Calculated properties

## Cd3ZnO4 in Pmn2_1, No. 31, Sb(Zn) defect, substitution level 1/4
DFT-HSE06 results
calculated widest gap near the Fermi level: 1.383 eV
calculated gap between filled and empty levels: 0.000 eV
experimental value: undoped Cd3ZnO4 (alloy, Fm-3m): optical gap 2.8 eV

## YAgAl in P-6m2, (11-20) surface, 11.4 Å film
DFT (LDA) results
calculated band gap: 0.00 eV

## K3RbCdP2 in R3m
DFT-r2SCAN results
volume: 37.3 Å³/atom

## Ta2Pt2AlIn in P-4m2, No. 115
DFT-PBEsol results
elastic Debye temperature: 305.7 K

## ScSbSe2Te in P1, No. 1, V(Sc)^{×} defect (next to 3 Se and 3 Te), 40-site supercell
HSE06+D3(BJ) results
remark: doubtful
calculated widest gap near the Fermi level: 0.496 eV

## Mg5Ta4 in I4/mmm, No. 139
SG4 results
density of states within about 0.4 eV of the Fermi level: 0.571 states/eV per atom

## TaVPd10 in C2/m, No. 12
DFT-r2SCAN results
density of states within about 0.4 eV of the Fermi level: 0.723 states/eV per atom
spin polarisation near the Fermi level: 22.44 %
largest spin moment on one atom: 1.745 μB
energy of mixing from VPd5 and TaPd5 in the Cmmm structure: -8.643 meV/atom

## BaBi2O6 in P-31m, No. 162, (11-20) surface, film 8.4 angstroms in thickness
DFT (LDA) results
surface energy: 1.10 J/m2

## bismuth oxyselenide in I4/mmm, No. 139, Y(Bi) defect, substitution level 1/10
DFT-PBEsol results
calculated widest gap near the Fermi level: 0.844 eV
calculated gap between filled and empty levels: 0.844 eV

## Fe2CoGe in F-43m, No. 216, Be(Co) defect, substitution level 1/8
DFT-r2SCAN results
remark: doubtful
net spin moment of the cell: 45.65 μB

## YbMgSn in P-62m, No. 189, (10-10) surface, film 6.5 angstroms in thickness
DFT-r2SCAN results
mean distance to the nearest neighbour: 2.972 Å
distance between the film's outermost nuclei: 5.454 Å
shortest distance between two atoms: 2.854 Å

## Ba5Mg in P4/mmm, No. 123, (110) surface, film 9.2 angstroms in thickness
DFT-PBEsol results
density of states within about 0.2 eV of the Fermi level: 1.786 states/eV per atom

## Ca2Pd6As3 in P-62m, (10-10) surface, 12.6 Å film
rev-vdW-DF2 results
density of states within about 0.2 eV of the Fermi level: 0.367 states/eV per atom

## W3MoS2Se4Te2 in P3m1, No. 156, Br(Se) defect (site 3 of 4), substitution level 1/12
DFT (LDA) results
remark: doubtful
net spin moment of the cell: 0.001 μB
largest spin moment on one atom: 0.000 μB

## ZrIrGa2 in Cmcm, No. 63, (110) surface, film 7.7 angstroms in thickness
DFT-r2SCAN results
mean distance to the nearest neighbour: 2.532 Å
distance between the film's outermost nuclei: 6.375 Å
shortest distance between two atoms: 2.508 Å

## LiBaAlF6 in P312, No. 149, (11-20) surface, film 7.7 angstroms in thickness
DFT-HSE06 results
calculated smallest direct gap: 7.811 eV

## CaMgAu2 in R-3m, No. 166, (11-20) surface, film 11.6 angstroms in thickness
DFT-HSE06 results
calculated band gap: 0.00 eV

## SrAuP in Immm, No. 71
SOGGA results
remark: doubtful: it includes the strain energy of another functional's geometry
energy of formation: -0.82 eV/atom

## SrZn2F6 in P-31m, No. 162
SevenNet-0 (machine-learned potential) results
energy of formation: -2.84 eV/atom

## ZnMg3S4 in Fmm2, No. 42
DFT-r2SCAN results
volume: 21.8 Å³/atom

## Ta3WMn2 in P4/mmm, (110) surface, 8.7 Å film
DFT-r2SCAN results
work function: 4.77 eV

## In3GaAlSb5 in Imm2, (100) surface, 4.5 Å film
DFT (LDA) results
remark: doubtful: it includes the strain energy of another functional's geometry
surface energy: 0.52 J/m2

## MgCu2P2O8 in P1, No. 1, P(Cu)^{×} defect (site 2 of 2), 26-site supercell
DFT-PBEsol results
net spin moment of the cell: 0.000 μB
largest spin moment on one atom: 0.596 μB

## barium hexafluorostannate in Fm-3m, No. 225
DFT-r2SCAN results
lattice constant a: 9.115 Å